DFT (PBEsol) gives K2LiP [R3m] a K0 of 8 GPa. DFT (PBEsol) gives Rb2YScSe3S [Pm] (remark: doubtful) an electron band mass of 0.59 m_e. SevenNet-0 (machine-learned potential) predicts that HfSc3Ni2 [Fmm2] has an average volume per atom of 19 Å^3/atom. SevenNet-0 (machine-learned potential) gives Ti3Mo2 [R-3m] an average volume per atom of 16 Å^3/atom. PET-OMat-S (machine-learned potential) predicts that Ga4As2BiP [I-4] (+1.6% biaxial strain in the (110) plane) (remark: without LO-TO splitting) has a maximum zone-center phonon frequency (no LO-TO splitting) of 299 cm-1. SevenNet-0 (machine-learned potential) predicts that Li3Sb [Fm-3m] (+3.6% shear strain between [110] and [001]) (remark: without LO-TO splitting) has a maximum zone-center phonon frequency (no LO-TO splitting) of 311 cm-1. r2SCAN+rVV10 gives black orthorhombic CsPbI3 (-2.4% uniaxial strain along [100]) an average volume per atom of 44 Å^3/atom. In the lab, unstrained CsPbI3 (Pnma) shows a volume of 44.39 Å³/atom (293 K, diffraction). r2SCAN meta-GGA gives Nb4N5 [I4/m] (+1.5% uniaxial strain along [100]) (remark: without LO-TO splitting) a maximum zone-center phonon frequency (no LO-TO splitting) of 655 cm-1. DFT (PBEsol) predicts that full-Heusler MnRh2Ti (on the lattice of MnRh2Ga) has a net magnetic moment μ of 1.2 μ_B/atom. DFT (PBEsol) predicts that VPdNi2Ge2 [P4mm] has an average volume per atom of 13 Å^3/atom. r2SCAN meta-GGA gives Mo6As5P [P-62m] an average volume per atom of 16 Å^3/atom. r2SCAN meta-GGA gives V3Cu4 [P6/mmm] an electronic DOS in a window of about ±0.2 eV centered on the Fermi energy of 0.647 states/eV per atom. PET-OMat-S (machine-learned potential) predicts that Sc2S2Te [P-3m1] has a Voigt–Reuss–Hill shear modulus of 21.34 GPa, a Young's modulus E in the Hill approximation of 57.82 GPa, a stiffness matrix element C11 of 91.91 GPa, a stiffness matrix element C12 of 57.19 GPa, a stiffness matrix element C13 of 50.71 GPa and a stiffness matrix element C33 of 94.99 GPa. r2SCAN meta-GGA predicts that TbMn2B2 [I4/mmm] (remark: not the ground state; doubtful) has an average volume per atom of 13 Å^3/atom. r2SCAN meta-GGA gives Y2S3 [P-3m1] (remark: without LO-TO splitting) a maximum zone-center phonon frequency (no LO-TO splitting) of 308 cm-1. HSE06 hybrid DFT predicts that HZnOF [Pnma] has a frequency of the lowest Γ-point optical mode (negative values denote imaginary frequencies) of 67.55 cm-1.